Calculated properties

HSE06 gives Ir substituting for Rh in Rh2ZnGe in P4/mmm (1 in 16) an energy of substitution of 0.73 eV.
r2SCAN predicts that a sodium substitutional on magnesium (Na_{Mg}) in calcium titanate-type Al2MgO4 (sublattice concentration 1/6) has a net magnetic moment of the simulation cell (spin only) of 1 μB and a maximum spin magnetic moment on a single atom of 0.302 μB.
PET-OMat-S (machine-learned potential) predicts that a gold substitutional on nickel (Au_{Ni}) (next to 9 Ni and 3 Pt) in Ni5Pt3 in C2/m (sublattice concentration 1/15) has an energy of substitution of 0.29 eV.
r2SCAN+SOC predicts that the (10-10) surface of Hf2Zr3N4 in P-3m1 (5.6 Å film) has an average DOS within approximately ±0.2 eV of the Fermi level of 0.708 states/eV per atom.
r2SCAN predicts that a neutral Pd-on-Sb antisite (10-fold site) in Sr3Pd4Sb4 in Pmmm (33-atom cell) has an average DOS within approximately ±0.4 eV of the Fermi level of 0.331 states/eV per atom.
r2SCAN predicts that Pd2CuIn4 in R-3m has a lattice constant a of 4.269 angstrom, a c of 27.49 angstrom, a ρ_calc of 8.446 g cm⁻³, an average nearest-neighbor distance ⟨dNN⟩ of 2.670 angstrom and a shortest interatomic distance of 2.584 angstrom.
r2SCAN gives an indium substitutional on tin (In_{Sn}) in AuCu5Sn6 in R-3 (sublattice concentration 1/12) an energy of substitution of -0.19 eV.
r2SCAN gives the (010) surface of Y3Sc2InN6 in Cmmm (7.1 Å film) a valence band maximum below the vacuum level of 3.43 eV.
PBEsol gives a two-dimensional (2D) nanosheet of AsCdISr in R-3m (2L) a valence band maximum below the vacuum level of 5.46 eV.
PBEsol gives the (100) surface plane of ordered Cd0.8Hg0.2S0.2Se0.8 in Imm2 (6.4 Å slab) an E_vac − E_CBM of 4.36 eV.
HSE06 predicts that Pb4S5Sn in C2/m has a calculated lowest direct bandgap of 0.578 eV.
SevenNet-0 (machine-learned potential) gives NiAs-type CoSb in P63/mmc a volume per atom of 16.9 Å3/atom. As measured, it has a volume of 16.79 Å³/atom (diffraction).
PET-OMat-S (machine-learned potential) gives the (110) surface plane of Pd8SbZn2 in C2/m (3.9 Å slab) a specific surface energy of 1.39 J m-2.
PET-OMAD-S (machine-learned potential) predicts that a neutral nitrogen monovacancy (V_{N}) (6-fold site) in C2N4TaZr5 in P-6m2 (pure-element reservoirs, 48-atom supercell) has a defect formation enthalpy ΔHf of 3.30 eV.
HSE06 gives the (010) surface plane of BiBrCaS2 in C2/m (6.0 Å slab) a calculated electronic band gap of 2.39 eV.
TM predicts that Bi substituting for Pb in MgPbF6 in R-3 (1 in 4) has a net magnetic moment of the simulation cell (spin only) of 1 μB and a maximum spin magnetic moment on a single atom of 0.250 μB.